Simulation summary

formula, space group, case, experiment, method, remark, result
monoclinic ZrTiTe4, P2/m, "Ru replacing Ti, substituted fraction x = 1/4", -, rVV10, -, density of states within about 0.4 eV of the Fermi level 0.453 states/eV per atom
tetragonal LaGa3Al, I4mm, -, -, DFT (PBEsol), without LO-TO splitting, highest zone-center phonon 331 cm⁻¹
orthorhombic Al6AsSb5, Pmm2, "Sn replacing Al (site 2 of 4), substituted fraction x = 1/24", -, DFT-LDA, -, calculated widest gap near the Fermi level 0.662 eV; calculated gap between filled and empty levels 0.000 eV
Pb2SnSTe2, P-3m1, "(11-20) surface, 4.4 Å film", -, vdW-DF2, -, ionization energy 4.58 eV
Hf3S2Se2Te2, C2, "sheet, 1 layer", -, GLLB-SC, -, calculated smallest direct gap 1.797 eV
trigonal Ta2Mo3C2N3, P3m1, "Cr replacing Mo (site 1 of 3), substituted fraction x = 1/12", -, HSE06 hybrid DFT, -, substitution energy 1.67 eV
tetragonal CeC2, I4/mmm, "(110) surface, 13.1 Å film", -, HSE06 hybrid DFT, -, density of states within about 0.2 eV of the Fermi level 0.576 states/eV per atom
monoclinic LaY5PSb5, Cm, -, -, PET-OMat-S (machine-learned potential), -, volume 29.4 Å³ per atom
2H-tungsten disulfide, P6_3/mmc, "isolated sheet, 4L", "WS2 (2H monolayer, P63/mmc): optical gap = 2.02 eV (monolayer, film, 80 K, photoluminescence)", HSE06@PBE, -, calculated band gap 1.65 eV
In3Al2As2Sb3, Cm, "Zn substituting for Al (site 2 of 2), 1 in 6", -, r2SCAN meta-GGA, -, substitution energy 0.34 eV
orthorhombic TiTa, Cmmm, -, -, r2SCAN meta-GGA, -, density of states within about 0.2 eV of the Fermi level 1.558 states/eV per atom
Zn5SSe4, I-4, -, -, DFT (PBEsol), -, formation energy -0.69 eV per atom
MgZn3Ge2O8, R-3m, -, -, DFT (PBEsol), -, hole mass (harmonic mean over directions) 1.211 m_e; shear modulus (Hill average) 76.02 GPa; Young's modulus (Hill average) 200.3 GPa; highest zone-centre vibration of the computed cell 728.2 cm⁻¹; energy of mixing from Mg2GeO4 and Zn2GeO4 in the Fd-3m structure -3.634 meV/atom; Poisson's ratio (Hill average) 0.317
tetragonal ZrCr2Al4, I4/mmm, "neutral antisite Zr on the Al sublattice, 28-atom cell, chemical potentials of the pure elements", -, r2SCAN meta-GGA, -, formation energy 1.70 eV
tetragonal Ta5AlSi2, I4/mcm, -, -, LDA+SOC, doubtful: it includes the strain energy of another functional's geometry, formation energy -0.54 eV per atom
orthorhombic La2OSe2(110) surface, Cmc2_1, film 12.0 angstroms in thickness, -, DFT (PBEsol), -, mean distance to the nearest neighbour 2.527 Å; distance between the film's outermost nuclei 12.05 Å; shortest distance between two atoms 2.145 Å
cubic Nb6FeRh, Pm-3, "Ru replacing Rh, substituted fraction x = 1/4", -, r2SCAN meta-GGA, "doubtful: the average over energy may be far from the value at the Fermi level itself, and can even change the other way", density of states within about 0.4 eV of the Fermi level 0.745 states/eV per atom
orthorhombic CdSnSCl2, Cmcm, -, CdSnSCl2 (orthorhombic): band gap = 2.87 eV, HSE12s, -, calculated band gap 3.30 eV
rhombohedral Ga3Al5P8, R3m, "neutral Ga-site vacancy (site 3 of 3), 48-atom cell, chemical potentials of the pure elements", -, optB88-vdW, doubtful: it includes the strain energy of another functional's geometry, formation energy 4.32 eV
Au, C2/m, "Pd substituting for Au (site 2 of 2), 1 in 27", -, DFT (PBEsol), doubtful, density of states within about 0.4 eV of the Fermi level 0.259 states/eV per atom
cubic MgZrRuRh, F-43m, "Mn replacing Rh, substituted fraction x = 1/8", -, r2SCAN meta-GGA, -, density of states within about 0.4 eV of the Fermi level 0.509 states/eV per atom; spin polarisation near the Fermi level -6.90 %; net spin moment of the cell 4.158 μB; largest spin moment on one atom 3.922 μB
rhombohedral TaS2 (tantalum disulfide), R-3m, "Ni replacing Ta, substituted fraction x = 1/8", -, rVV10, -, lattice constant a 3.422 Å; lattice constant c 35.69 Å; mean distance from the doped site to its 6 nearest neighbours 2.431 Å; change in volume per atom -0.356 %
tetragonal Y2Co3AlGe4, P-4m2, "Ga replacing Al, substituted fraction x = 1/4", -, r2SCAN meta-GGA, -, mean distance from the doped site to its 8 nearest neighbours 2.714 Å
monoclinic Hf2PtSe4Te2, Cm, "isolated sheet, number of layers: 1", -, DFT-LDA, doubtful, ionization energy 4.90 eV
monoclinic Ag2HgSnS2Te2, C2, "In replacing Hg, substituted fraction x = 1/4", -, r2SCAN meta-GGA, -, lattice constant a 13.76 Å; lattice constant b 6.133 Å; lattice constant c 6.118 Å; mean distance from the doped site to its 4 nearest neighbours 2.683 Å; change in volume per atom 0.898 %
monoclinic Hg3ZrSe2Cl6, P2_1/c, -, -, HSE06+D3(BJ), -, calculated widest gap near the Fermi level 3.645 eV; calculated gap between filled and empty levels 3.645 eV
cubic TiMnPtAl, F-43m, "vanadium replacing Ti, substituted fraction x = 1/8", -, DFT (PBEsol), -, calculated gap between filled and empty levels 0.000 eV
SrLaRu2Si2, P4mm, "neutral La vacancy, 24-atom cell, from the pure elements", -, DFT (PBEsol), -, formation energy 2.78 eV
trigonal Rb2LiIrH6(11-20) surface, P-3m1, film 8.9 angstroms in thickness, -, HSE06 hybrid DFT, -, ionization energy 4.97 eV
Ba2N6BrCl, Pm, -, -, HSE06 hybrid DFT, -, density 3.869 g/cm³; mean distance to the nearest neighbour 1.936 Å; lattice constant a 5.665 Å; lattice constant b 4.548 Å; lattice constant c 8.045 Å; β of the conventional cell 101.0 °
ScVSb, -, "(001) film, about 13 Å thick (on the ordered crystal's own axes), with Y for the outermost Sc", -, DFT (PBEsol), -, work function 3.50 eV
monoclinic Ca3Pd4Bi2, C2/m, -, -, DFT (PBEsol), -, bulk modulus 62 GPa